ThSbTe (P4/nmm, No. 129) by r2SCAN+rVV10 => average Bader volume per Th atom 23.6 Å3, average Bader volume per Sb atom 29.2 Å3, average Bader volume per Te atom 36.6 Å3
AuPdFe (I4mm, No. 107) by r2SCAN => average Bader volume per Fe atom 10.9 Å3, average Bader volume per Pd atom 16.1 Å3, average Bader volume per Au atom 18.1 Å3
FeNi2 (Cmcm) by r2SCAN => total magnetic moment per atom 1.43 Bohr magnetons per atom [experiment: FeNi2 (alloy, Fm-3m): saturation moment per atom = 1.444 μB (2 K, SQUID)]
D022-Al3Mg (I4/mmm, No. 139) by r2SCAN => 3p-projected local density of states at the Fermi level per eV per aluminum atom 0.30
Fe2MnAl (F-43m) by r2SCAN => site-resolved magnetic moment (Mn) 3.31 Bohr magnetons, site-resolved magnetic moment (Al) -0.12 Bohr magnetons
Rh8Cr (I4/mmm, No. 139) by r2SCAN => formation energy from the elements -0.07 eV/atom
AlNi3Y2Ge4 (P-4m2, No. 115) by r2SCAN => number of electrons in occupied 4d states per Y atom 2.2, barycentre of the filled part of the Y 4d band referenced to the Fermi energy -2.96 eV, number of electrons in occupied 3d states per Ni atom 8.9, barycentre of the filled part of the Ni 3d band referenced to the Fermi energy -2.24 eV, number of electrons in occupied 3p states per Al atom 2.2, barycentre of the filled part of the Al 3p band referenced to the Fermi energy -4.79 eV
Al11V9Ti4 (Cmmm, No. 65) by r2SCAN => N(EF) 0.55 per eV per atom
Pt2IrTi (P4/mmm, No. 123) by r2SCAN => ρλ along the worst axis 12.7 ×10⁻¹⁶ Ω m²
RuRbCs2O4 (C2, No. 5) by r2SCAN shifted to the HSE06 gap => nb(589 nm) 1.88, index of refraction at 4° to the a-axis for a wavelength of 589 nm 2.02, refractive index (589 nm, nearly ⊥ ab plane) 2.04
ZnAu3Sr6 (P2_1/m, No. 11) by r2SCAN => mean Bader charge on strontium atoms 1.18 e, mean Bader charge on gold atoms -1.88 e, mean Bader charge on zinc atoms -1.45 e
NiYBaS3 (Cmcm, No. 63) by HSE06 => theoretical lowest direct bandgap 1.28 eV